PET-MAD-S 1.6+D3(BJ) (machine-learned potential) run on β-Si₃N₄ [P6₃/m] finished: atomic volume = 10.3 A^3/atom [experiment: volume = 10.39 Å³/atom (150 K, diffraction)]
PBE run on HgZnSeS [R3m] finished: atomic volume = 25.2 A^3/atom
PBEsol run on YGaAlN3 [P21] finished: atomic volume = 12.7 A^3/atom
PBE+SOC run on InI [Cmcm] finished: atomic volume = 39.1 A^3/atom [experiment: volume = 37.35 Å³/atom (diffraction)]
SevenNet-l3i5 (machine-learned potential) run on Cd₄S₃O [P4̄3m] finished: atomic volume = 23.6 A^3/atom
PET-OMat-S+D3(BJ) (machine-learned potential) run on In2S3 [R-3m] finished: atomic volume = 22.1 A^3/atom [experiment: In2S3 (R-3c): volume = 21.83 Å³/atom (diffraction)]
LDA run on Li3PS4 [I-42m] finished: atomic volume = 18.3 A^3/atom
PET-OMAD-S+D3(BJ) (machine-learned potential) run on Sb₂Te₃ [Pnma] finished: atomic volume = 29.3 A^3/atom [experiment: Sb2Te3 (R-3m): volume = 31.97 Å³/atom (302 K, diffraction)]
MACE-MPA-0 (machine-learned potential) run on Sr6MgCdIr2O12 [R32] finished: atomic volume = 14.4 A^3/atom
PET-OMAD-S (machine-learned potential) run on Si3GeSn2 [P3m1] finished: atomic volume = 24.6 A^3/atom
PBEsol run on rhombohedral As finished: atomic volume = 21.0 A^3/atom [experiment: volume = 21.30 Å³/atom (4 K, diffraction)]
PBE run on TaB₂ [Cmmm] finished: atomic volume = 9.2 A^3/atom [experiment: TaB2 (P6/mmm): volume = 8.93 Å³/atom (diffraction)]
LDA run on Si₃C₂Ge [P2₁] finished: atomic volume = 12.8 A^3/atom
rev-vdW-DF2 run on SiH [P3̄m1] finished: atomic volume = 16.2 A^3/atom [experiment: volume = 17.15 Å³/atom (diffraction)]
PBEsol run on CuCr2S4 [Fd-3m] finished: atomic volume = 16.2 A^3/atom [experiment: volume = 16.91 Å³/atom (diffraction)]
MACE-MPA-0+D3(BJ) (machine-learned potential) run on Si₃GeO₈ [P3m1] finished: atomic volume = 18.1 A^3/atom